Simulation summary

crystal  symmetry  case  functional  remark  result  observed
Cu$_5$NiSn$_2$  Pmm2  -1.6% [010] uniaxial strain  PBE  -  V/N 14.2 Å^3/atom  -
rock-salt TiN  Fm-3m  -4.5% biaxial strain in the (001) plane  r²SCAN  without LO-TO splitting  highest-frequency Γ mode without LO–TO splitting 673 cm⁻¹  -
B$_7$Ni$_4$Ta$_3$  Cmcm  -  PBE  -  V/N 9.4 Å^3/atom  -
gallium(III) telluride  R$\bar{3}$m  -  PBE+D3(BJ)  -  D$_{calc}$ 6.749 g/cm³; average nearest-neighbor distance 2.792 Å; lattice parameter a 4.072 Å; unit-cell edge length c 26.85 Å; average distance from the Ga site to its 6 nearest neighbors 2.852 Å  Ga2Te3 (sphalerite, F-43m): density = 5.75 g/cm³
SiC  P63mc  +1.6% biaxial strain in the (0001) plane, other dimensions held  HSE06@PBE  -  calculated direct band gap 4.101 eV  unstrained SiC (cubic, F-43m): smallest direct gap = 6.0 eV (300 K)
As$_2$Ga$_3$P  P3m1  +2.25% [1$\bar{1}$00]/[0001] shear strain  PBEsol  -  calculated bandgap energy 0.71 eV  -
C$_4$N$_2$Nb$_3$Ta$_3$  Pm  -  PBE  -  electronic density of states near the Fermi level (within about 0.4 eV) 0.438 states/eV per atom  -
manganese orthosilicate  Fd$\bar{3}$m  -  SevenNet-l3i5 (machine-learned potential)  not the ground state  modulus of rigidity (Hill average) 43.62 GPa; VRH-averaged elastic modulus E 120.6 GPa; elastic stiffness coefficient c$_{11}$ 205.7 GPa; elastic stiffness coefficient c$_{12}$ 153.1 GPa; elastic stiffness coefficient c$_{44}$ 61.24 GPa; Poisson's ratio (Voigt–Reuss–Hill average) 0.382  Mn2SiO4 (olivine, Pnma): shear modulus = 54 GPa (single crystal, 298 K, isotropic average), Poisson's ratio = 0.314 (single crystal, 298 K, Hill average of single-crystal constants, resonance)
Pb8S6SeTe  R-3m  -  PBE  -  V/N 28.4 Å^3/atom  -
wurtzite AlAs  P63mc  -  LDA  -  V/N 22.3 Å^3/atom  AlAs (F-43m): volume = 22.67 Å³/atom (diffraction)
Al$_7$RhTi$_4$  Pmmm  -  PBE  -  D$_{calc}$ 4.263 g/cm³; average nearest-neighbor distance 2.756 Å; lattice parameter a 3.899 Å; unit-cell edge length b 3.988 Å; unit-cell edge length c 12.11 Å; average distance from the Rh site to its 12 nearest neighbors 2.776 Å  -
CoMnTe$_4$Zr$_{12}$  P$\bar{6}$2m  biaxially strained by +3% in the (0001) plane  LDA  -  calculated bandgap energy 0.00 eV  -